Simulation summary

4H-Au [P63/mmc], +1.5% uniaxial strain along [0001]
functional: vdW-DF-cx
V/N: 17.2 Å3/atom
experiment: unstrained Au (Fm-3m): volume = 16.88 Å³/atom (293 K, diffraction)

Ge1 N4 Si2 [#6]
functional: PET-MAD-S 1.6 (machine-learned potential)
V/N: 11.0 Å3/atom

Al2 Cu1 [#164], +0.5% uniaxial strain along [1-100]
functional: DFT (PBEsol)
V/N: 14.5 Å3/atom
experiment: unstrained Al2 Cu1 (I4/mcm): volume = 14.96 Å³/atom (diffraction)

Hg [P6/mmm], -0.8% uniaxial strain along [0001]
functional: r2SCAN meta-GGA
V/N: 27.3 Å3/atom
experiment: unstrained Hg (P21/c): volume = 45.13 Å³/atom (diffraction)

Ge1 Hf2 Li4 O10 Si1 [#115]
functional: DFT (PBEsol)
V/N: 11.0 Å3/atom

Hf1 O6 Ru1 Sr2 [#87], -1% biaxial strain in the (001) plane
functional: DFT (PBEsol)
V/N: 12.6 Å3/atom

Al1 C2 Nb3 [#194], -1% biaxial strain in the (0001) plane
functional: DFT (PBEsol)
V/N: 13.0 Å3/atom

Ge1 O6 Pb1 Ti2 [#107]
functional: MACE-MPA-0 (machine-learned potential)
V/N: 14.3 Å3/atom

Ag1 Na7 O4 [#166]
functional: MACE-MPA-0 (machine-learned potential)
V/N: 20.9 Å3/atom

SnGeCO [P3m1]
functional: DFT (PBE)
V/N: 16.0 Å3/atom

Co8 Nb3 Ta1 [#160], +1.5% biaxial strain in the (0001) plane
functional: DFT (PBEsol)
V/N: 12.5 Å3/atom

Y2TaNbO8 [C2], +0.75% uniaxial strain along [001]
functional: MACE-MPA-0 (machine-learned potential)
V/N: 12.8 Å3/atom

Cl6 Cs2 In1 Li1 [#123], -1.6% biaxial strain in the (001) plane
functional: DFT (PBEsol)
V/N: 27.4 Å3/atom
experiment: unstrained Cl6 Cs2 In1 Li1 (R-3m): volume = 28.02 Å³/atom (diffraction)

Mo3 W4 [#42], -2% uniaxial strain along [010]
functional: EAM (force field)
V/N: 15.7 Å3/atom

Na2H8AsPO10 [Pm]
functional: DFT (PBEsol)
V/N: 9.9 Å3/atom

Co1 Fe4 Ni3 [#99]
functional: MEAM (force field)
V/N: 11.4 Å3/atom

S1 Se2 Sn2 Te1 [#156], at 8 GPa
functional: DFT-LDA
remark: doubtful: the k-mesh, or the interpolation on it, may be too coarse
V/N: 21.9 Å3/atom

3R-tungsten disulphide [#160], -0.75% biaxial strain in the (0001) plane
functional: PET-OMat-S+D3(BJ) (machine-learned potential)
V/N: 17.4 Å3/atom
experiment: unstrained WS2 (R3m): volume = 17.74 Å³/atom (diffraction)

O4 Si1 Sn1 [#109]
functional: DFT (PBEsol)
V/N: 10.0 Å3/atom

In2GaAsSb2 [Imm2]
functional: DFT (PBE)
V/N: 31.9 Å3/atom

B2SbAs [R3m]
functional: SevenNet-l3i5 (machine-learned potential)
V/N: 16.0 Å3/atom

anatase TiO2 [I41/amd], +1.5% biaxial strain in the (001) plane
functional: CHGNet 0.3.0+D3(BJ) (machine-learned potential)
V/N: 11.5 Å3/atom
experiment: unstrained TiO2 (I41/amd): volume = 11.36 Å³/atom (diffraction)

Ag2 Au1 In1 [#156], +2.4% biaxial strain in the (11-20) plane
functional: PET-OMat-S (machine-learned potential)
V/N: 19.8 Å3/atom

Ba1 Ca1 O6 Zr2 [#123]
functional: DFT-LDA
V/N: 13.8 Å3/atom